Calculated properties

With r2SCAN+rVV10, we obtain for Li2ZnSe2 (Pmm2) a computed least direct gap of 2.37 eV.
With r2SCAN, we obtain for KBiO(SO4) (I-4) a formation energy of -1.63 eV per atom.
Calculations on a (101) slab of Sb4OS3Br4 (P1) with r2SCAN yield a surface energy of 0.07 J/m².
With r2SCAN, we obtain for Sc3ZrO6 (P21/m) a net magnetic moment of 0.00 μB per atom.
With the study of adsorption in HSE06 (starting from r2SCAN's structures), we obtain for a (010) slab of Ag2ZnSiS4 (Pc) an adsorption energy of CO by HSE06 of -0.20 eV.
With HSEsol, we obtain for LiCaAlN2 (P2/m) a volume of 11.1 Å³ per atom.
With r2SCAN, we obtain for ordered Hf0.25Ti0.75C (R-3m) a shear modulus of 189 GPa and a Young's modulus of 455 GPa.
Calculations on CaSn3F12 (P2_1) with r2SCAN yield a bulk modulus of 11 GPa.
With r2SCAN+rVV10, we obtain for a (121) slab of PbCdI4 (I4_1/a) a surface energy of 0.23 J/m².
Calculations on LiAl7O2N6 (P-3m1) with HSE06 yield a computed least direct gap of 2.86 eV.
With r2SCAN+rVV10, we obtain for TlBa2F5 (R3m) a density of 5.64 g/cm³ and a cohesive energy of 5.01 eV/atom.
Calculations on K2ZnZrSe3S (Pm) with r2SCAN yield an electronic permittivity by r2SCAN of 6.01.
Calculations on Fe7Al2Si4 (P6/mmm) with r2SCAN yield a largest atomic moment of 2.86 μB, a magnetisation of 1.08 T, a size of the spin polarisation at Fermi level of 7 % and a lead of parallel spins over the best other order of 26 meV per magnetic atom.
With r2SCAN, we obtain for Fe3CoAs8 (P2/m) a formation energy of -0.17 eV per atom.
Calculations on SrGa2Te4 (I422) (elements: metals) with r2SCAN+rVV10 (remark: another defect is cheaper) yield an energy of the cheapest swap of two unlike atoms of 3.45 eV.
Calculations on Ca2ZnN2 (I4/mmm) with HSEsol yield a volume of 15.6 Å³ per atom. Measurements on Ca2ZnN2 (I4/mmm) find a volume of 16.26 Å³/atom (diffraction).
Calculations on NaW2Si5P7 (P2/m) with r2SCAN yield a formation energy of -0.27 eV per atom.
Calculations on CrNb4S4 (I4/m) with r2SCAN yield a bulk modulus of 131 GPa.
Calculations on Ca3Si8H (R-3m) with r2SCAN yield a volume of 20.4 Å³ per atom.
With r2SCAN, we obtain for Ba2LaCeTi2N6 (P2_1) a volume of 17.6 Å³ per atom.
Calculations on MoGaAl (Cmcm) with r2SCAN+rVV10 yield a bulk modulus of 164 GPa.
With r2SCAN, we obtain for BeWN2 (R3m) a formation energy of -0.91 eV per atom.
Calculations on ordered CuAl5Te0.2S7.8 (P1) with HSE06 yield a computed least direct gap of 2.43 eV and a computed band gap with spin-orbit coupling of 2.37 eV.
With r2SCAN, we obtain for a (041) slab of Y3Pt2Ge3 (Cmcm) a surface energy of 1.21 J/m².
With r2SCAN, we obtain for Cu7Ge (P-6m2) a volume of 11.8 Å³ per atom.
With PBEsol, we obtain for Zr3TaN4 (P4/mmm) a shear modulus of 159 GPa and a Young's modulus of 403 GPa.
Calculations on F on S's site in YSI (R3m) with the study of a defect in HSE06 (in r2SCAN+rVV10's lattice) yield a F's donor level below the conduction-band bottom, by HSE06 of 0.55 eV, a defect's acceptor level by HSE06, above the valence-band top of 3.76 eV and a defect's deepest level by HSE06, from the nearer band edge of 0.55 eV.
Calculations on a (130) slab of BaPdIn2 (Cmcm) with r2SCAN yield a work function of 3.36 eV.
With r2SCAN, we obtain for a (101) slab of Nb4CoGa (P4/mcc) (NSP calculation) a surface energy of 2.51 J/m².
With r2SCAN, we obtain for a (001) slab of ZrTi4N6 (Cmcm) a surface energy of 1.85 J/m².
With r2SCANh, we obtain for PdTi7Si16O48 (P2) a computed band gap of 3.20 eV.
With r2SCAN, we obtain for dysprosia (R-3c) a mean surface energy of the equilibrium shape of 1.35 J/m², a share of the equilibrium shape on its main form of face of 54 %, a flatness of the equilibrium shape of 1, an elongation of the equilibrium shape of 1.04, a sphericity of the equilibrium shape of 0.93 and a formation energy of a 5 nm particle of -3.705 eV per atom.